DFT results

crystal	symmetry	case	method	remark	average volume per atom [Å3/atom]	experiment
hexagonal Cu2Ni7	P-62m, No. 189	-	hybrid DFT (HSE06)	doubtful	11.5	-
hawleyite (CdS)	-	-	DFT (PBEsol)	-	24.9	volume 24.81 Å³/atom (diffraction)
rhombohedral ZnNiCo2Mg4	R-3m, No. 166	-	SevenNet-l3i5 (machine-learned potential)	-	14.9	-
cubic OsCaSrH6	F-43m, No. 216	-	DFT (PBEsol)	-	11.1	-
tetragonal AlRu5Mo4	P4/mmm, No. 123	-	PET-MAD-S 1.6 (machine-learned potential)	-	14.4	-
orthorhombic Co2IrRu3Nb2	Pmm2, No. 25	at 5 GPa	BEEF-vdW	-	13.8	-
Sc4NiPd2Zn	R-3m	-	mBEEF	-	17.7	-
trigonal Au3PtKC6N6	P312, No. 149	-	DFT (PBEsol)	-	17.5	-
Ac2HfN2Se2	I4/mmm	-	revTPSS	-	21.2	-
orthorhombic TaBiBa2O6	Pmm2, No. 25	-2% uniaxial strain along [010]	DFT (PBEsol)	-	17.3	-
rhombohedral PbSi6C3Ge4	R3m, No. 160	-	DFT (PBEsol)	-	17.4	-
triclinic C11H8BrN3O	P-1, No. 2	at 3 GPa	rVV10	-	9.2	C11H8BrN3O (P-1) at ambient pressure: volume 11.07 Å³/atom (298 K, diffraction)
RbZnP	P-6m2	-	BEEF-vdW	-	27.6	-
hexagonal Ga2TeSe	P-6m2, No. 187	-	rev-vdW-DF2	-	27.7	-
tetragonal Cd5S4Se	I4/m, No. 87	-	TM	-	20.5	-
monoclinic Ti2FeTe4	C2/m, No. 12	-	vdW-DF-C09	-	21.8	-
orthorhombic RuSb4	C222_1, No. 20	-	r2SCAN+D3(BJ)	-	25.1	-
tetragonal Al2Ti	I4_1/amd, No. 141	at 10 GPa	DFT (PBEsol)	-	14.4	Al2Ti (Cmmm) at ambient pressure: volume 16.09 Å³/atom (diffraction)
CaTa7O9	P4/mmm	-	OFR2	-	12.4	-
orthorhombic AlFe5Ti6	Immm, No. 71	at 4 GPa	DFT (PBEsol)	-	12.6	-
monoclinic La6GeTe3S2	C2/m, No. 12	+2.4% uniaxial strain along [010]	DFT (PBEsol)	-	29.6	-
HfNb3Si2Ge2	Pm	-	DFT (r2SCAN)	-	16.4	-
cubic Ag3PO4	P-43n, No. 218	+0.8% uniaxial strain along [001]	DFT (PBEsol)	-	13.3	unstrained Ag3PO4 (P-43n): volume 13.68 Å³/atom (diffraction)
hexagonal Zn4Sc3Si2	P-62m, No. 189	-	OFR2	-	16.2	-